Simulation summary

We ran r²SCAN+U on NaO4VY (P-42_1m) and found that its cell volume per atom is 12 Å3/atom. We ran r²SCANh on chalcopyrite AlCuS2 and found that its cell volume per atom is 18 Å3/atom. Experiment gives it a volume of 18.57 Å³/atom (diffraction). When AgCl3Cs (I4/mcm) is calculated with r2SCAN, the cell volume per atom is 28 Å3/atom. When AgCl3Cs (I4/mmm) is measured, the volume is 28.23 Å³/atom (diffraction). We ran PBE on Al3CeNi2 (P6/mmm) and found that its cell volume per atom is 16 Å3/atom. When Br2GeH6Si (Cm) is calculated with r²SCAN+D4, the cell volume per atom is 18 Å3/atom. We ran r2SCAN on Co5Li4O10 (C2/m) and found that its cell volume per atom is 8 Å3/atom. We ran r2SCAN on CsSe3TmZn (Cmcm) and found that its cell volume per atom is 30 Å3/atom. Measurements on it find a volume of 29.27 Å³/atom (153 K, diffraction). We ran r²SCAN+D4 on As3SeS5I (P-1) and found that its cell volume per atom is 28 Å3/atom. We ran r2SCAN on AsFe (P6_3/mmc) and found that its cell volume per atom is 15 Å3/atom. In the lab, AsFe (Pnma) shows a volume of 13.81 Å³/atom (diffraction). When BeCo2Ni3 (P4/mmm) is calculated with r2SCAN, the cell volume per atom is 10 Å3/atom. We ran r²SCAN+U on Cs4F11Ni2Rb3 (I4mm) and found that its cell volume per atom is 20 Å3/atom. When CsNaTiO3 (Cmcm) is calculated with PBE, the cell volume per atom is 16 Å3/atom. When InF (P4/nmm) is calculated with r²SCAN+U, the cell volume per atom is 20 Å3/atom. We ran r2SCAN on Cs2O9Ru2 (R-3m) and found that its cell volume per atom is 20 Å3/atom. We ran r2SCAN on BaCrAsF (P4/nmm) and found that its cell volume per atom is 22 Å3/atom. When As3La3Sb2Sc (P6_3/mcm) is calculated with r2SCAN, the cell volume per atom is 26 Å3/atom.